Computed values

1. hexagonal FeInO3 (space group P6_3/mmc), external pressure of 9 GPa: DFT (PBEsol) (remark: not the ground state; doubtful) volume 10.7 Å³ per atom [expt.: FeInO3 (P63/mmc) at ambient pressure: volume = 11.67 Å³/atom (296 K, diffraction)]
2. FeMnBaP2 (space group I-4m2): r2SCAN meta-GGA (remark: doubtful: the cells may be in different spin or electronic states, so their differences needn't come from the stated change) volume 20.2 Å³ per atom
3. Sc2Pd2PBiO2 (space group P4mm): r2SCAN meta-GGA density 7.024 g/cm³, mean distance to the nearest neighbour 2.283 Å, lattice constant a 3.800 Å, lattice constant c 9.410 Å, mean distance from the Sc site to its 4 nearest neighbours 2.108 Å
4. Ru4Ca3SrP4 (space group I4mm): DFT (PBEsol) volume 20.9 Å³ per atom
5. GaAl4N5 (space group R-3m): HSE06 hybrid DFT calculated smallest direct gap 5.735 eV, hole mass (harmonic mean over directions) 0.953 m_e, shear modulus (Hill average) 219.9 GPa, Young's modulus (Hill average) 521.0 GPa, elastic constant C11 630.3 GPa, elastic constant C12 126.4 GPa
6. Al2Ge2O7 (space group C2/m): HSE06 hybrid DFT energy of formation -2.31 eV per atom
7. C6N6O3 (space group P6_3/m), external pressure of 4 GPa: HSE06+D3(BJ) (remark: without LO-TO splitting) top optical phonon 2355 cm⁻¹
8. CaBaAs2 (space group P-6m2): DFT (PBEsol) volume 30.5 Å³ per atom
9. RbMgAuSe2 (space group Cmme): PET-OMAD-S (machine-learned potential) lowest optical phonon at the zone centre (negative if imaginary) 29.16 cm⁻¹
10. CaSF (space group C2/m), in the BaSF lattice: WC calculated band gap 1.49 eV
11. Ga4InP3As2 (space group I-4m2): mBEEF volume 22.4 Å³ per atom
12. SiO2 (space group C222_1), shear strain of +2.4% between the [100] and [010] directions: DFT (PBEsol) static permittivity 4.0 [expt.: unstrained SiO2 (amorphous, fused quartz): static permittivity = 3.9 (at 1 MHz)]